PBEsol predicts that a neutral Rb vacancy in Rb2Zn2OS2 in C2/m (28-atom cell, from the pure elements) has a defect formation energy of 3.25 eV.
LDA gives the (0001) face of HfGe2 (hafnium digermanide) in P6222, #180 (16.3 Å thick film) (remark: doubtful: it includes the strain energy of another functional's geometry) a surface energy γ of 1.85 J/m^2.
r2SCAN+SOC predicts that a Pt-for-Ru substitution in RuO2 (ruthenia) in Pa-3, #205 (1 in every 8 substituted) has a density of states N(E) averaged over approximately EF ± 0.4 eV of 0.474 states/eV per atom.
HSE06 gives a Pb-for-Zn substitution in kesterite CZGeS in I-4, #82 (1 in every 5 substituted) a calculated largest energy gap near the Fermi level of 1.709 eV and a calculated energy gap between occupied and unoccupied states of 1.709 eV. As measured, undoped Cu2ZnGeS4 (I-4) has a band gap of 2.07 eV (300 K, optical transmission).
r2SCAN predicts that a Si-for-Sn substitution (site 3 of 3) in Ru5Sn7 in I4mm, #107 (1 in every 21 substituted) has a cell length a of 8.555 Å, a c of 6.343 Å, a mean dopant-site bond length (CN = 5) of 2.551 Å and a change in cell volume per atom of -1.222 %.
HSE06 gives a thin (11-20)-oriented layer of SrGeF (film thickness ~8 Å, plane indexed on the ordered lattice, Pb replacing the outermost Ge atoms) (remark: doubtful) an ionisation energy of 3.55 eV.
LDA gives the (110) face of RuH (ruthenium monohydride) in Fm-3m, #225 (8.4 Å thick film) (remark: doubtful: it includes the strain energy of another functional's geometry) a surface energy γ of 2.78 J/m^2.
r2SCAN predicts that a Ge-for-Bi substitution (8-fold site) in Bi3O4Br in P4/mmm, #123 (1 in every 12 substituted) has a cell length a of 3.938 Å, a c of 9.464 Å, a mean dopant-site bond length (CN = 8) of 2.579 Å and a change in cell volume per atom of 0.704 %.
r2SCAN+D3(BJ)-ATM gives V8AlGe2 in C2/m, #12 a density of states N(E) averaged over approximately EF ± 0.4 eV of 0.753 states/eV per atom.
r2SCAN gives Bi substituting for Ge in GeSi4C4Sn in Cm (1 in 5) a density of states N(E) averaged over approximately EF ± 0.4 eV of 0.123 states/eV per atom.
PET-OMat-S+D3(BJ) (machine-learned potential) predicts that the Al2BAs3(010) surface in Imm2, #44 (17.1 Å thick film) has a surface energy γ of 1.18 J/m^2.
r2SCAN gives the LaRhNiSnAs(101) surface in P4/nmm, #129 (11.9 Å thick film) a density of states N(E) averaged over approximately EF ± 0.2 eV of 0.627 states/eV per atom.
MACE-MPA-0 (machine-learned potential) predicts that a P-for-O substitution (site 1 of 3) in UO3 (uranic oxide) in P212121, #19 (1 in every 24 substituted) has a substitution energy E_sub of 4.12 eV.
PBEsol+DMFT predicts that a thin (100)-oriented layer of YMn2GeSi (t ≈ 8 Å, outermost Mn atoms replaced with Re) has a largest persistent d-electron local moment in the paramagnet of 0.846 μB, a largest instantaneous d-shell moment m_inst of 2.153 μB and a ratio of the quasiparticle effective mass to the band mass of 1.448.
PBEsol gives a Lu-for-Y substitution in Y2ScGa9 in P4/mmm, #123 (1 in every 4 substituted) a cell length a of 4.140 Å, a c of 12.46 Å, a mean dopant-site bond length (CN = 12) of 2.936 Å and a change in cell volume per atom of -0.946 %.
HSE06 gives a Zn-for-S substitution in InS (indium(II) sulfide) in Pnnm, #58 (1 in every 16 substituted) (remark: doubtful: it includes the strain energy of another functional's geometry) a substitution energy E_sub of 4.61 eV.
r2SCAN+D3(BJ) gives a neutral H interstitial in CuAlF6 in R-3 (32-atom cell) a total spin moment ms of the cell of 7 μB and a maximum site-projected spin moment of 1.198 μB.
HSE06 predicts that a thin (100)-oriented layer of TlInSe (film thickness ~11 Å, plane indexed on the ordered lattice, Cs replacing the outermost Tl atoms) has an electron affinity of 1.63 eV.
PBEsol predicts that neutral C at an interstitial site in Mn7P4 in P-6m2, #187 (33-atom supercell) has a density of states N(E) averaged over approximately EF ± 0.4 eV of 0.788 states/eV per atom, a spin polarisation in the vicinity of the Fermi level of -6.33 %, a total spin moment ms of the cell of 34.49 μB and a maximum site-projected spin moment of 3.421 μB.
r2SCAN+D3(BJ) predicts that Sc4CP2 in Pbam, #55 has a heat of formation of -1.29 eV atom⁻¹.
PET-MAD-S 1.6 (machine-learned potential) predicts that TaNb4Se4 in I4/m, #87 has a polycrystalline shear modulus in the Voigt-Reuss-Hill approximation of 56.56 GPa, an E_Hill of 144.2 GPa, an elastic tensor component C11 of 159.7 GPa, an elastic tensor component C12 of 87.81 GPa, an elastic tensor component C13 of 71.44 GPa and an elastic tensor component C33 of 179.0 GPa.
PBEsol predicts that the FeNi2(001) surface in Cmcm, #63 (5.2 Å thick film) has a net spin moment of 1.43 μB/atom.
HSE06 gives the MgRhSi2(010) surface in Cmcm, #63 (17.9 Å thick film) (remark: doubtful: it includes the strain energy of another functional's geometry) a surface energy γ of 1.23 J/m^2.
PBEsol gives C15 TaV2 in Fd-3m, #227 a density of states N(E) averaged over approximately EF ± 0.4 eV of 1.305 states/eV per atom.